TM gives Mg3AuN (Pm-3m) an average volume per atom of 15 Å3/atom.
DFT-PBEsol gives NbVIr₂O₈ (Immm) an average volume per atom of 11 Å3/atom.
DFT-r2SCAN predicts that LaSc₅O₉ (Cm) (-1.6% strain applied along the [010] axis) has an average volume per atom of 12 Å3/atom.
DFT-HSE06 gives double perovskite Sr₂ZnMoO₆ (I4/m) an average volume per atom of 12 Å3/atom. In experiments on it, the volume is 12.46 Å³/atom (diffraction).
DFT-r2SCAN predicts that PbHgS2 (P3m1) has an average volume per atom of 30 Å3/atom.
r2SCAN+rVV10 predicts that Ca₃Sb₂S₄Te₂ (R-3m) has an average volume per atom of 26 Å3/atom.
DFT (LDA) gives Sr₂Ru₄GaGeAs₂ (Amm2) an average volume per atom of 18 Å3/atom.
PET-OMat-S (machine-learned potential) predicts that Sm6ZnCu2Al3 (Cmmm) has an average volume per atom of 24 Å3/atom.
DFT-PBEsol gives InGaS₂ (Pmn2₁) (-2.4% strain applied along the [010] axis) (remark: doubtful: it relaxed to a cell whose proportions differ from the given one's by over 8%) an average volume per atom of 21 Å3/atom.
DFT (LDA) gives InO (I4/mmm) an average volume per atom of 18 Å3/atom.
DFT-PBEsol predicts that Pd₃Pt₅B₄ (Cm) has an average volume per atom of 13 Å3/atom.
DFT-r2SCAN gives RbIF (I4/mmm) an average volume per atom of 30 Å3/atom.
HSEsol predicts that Ba₆Co₂NiGe₃ (Cm) (remark: doubtful) has an average volume per atom of 37 Å3/atom.
PET-MAD-S 1.6 (machine-learned potential) predicts that Na₃ZnF₆ (C2/m) has an average volume per atom of 12 Å3/atom.
SCAN+rVV10 predicts that Ru₃NiSi₂ (P-4m2) has an average volume per atom of 14 Å3/atom.
DFT-r2SCAN gives ZrTa₂Rh₉ (P-3m1) (+1% strain applied along the [11-20] axis) an average volume per atom of 15 Å3/atom.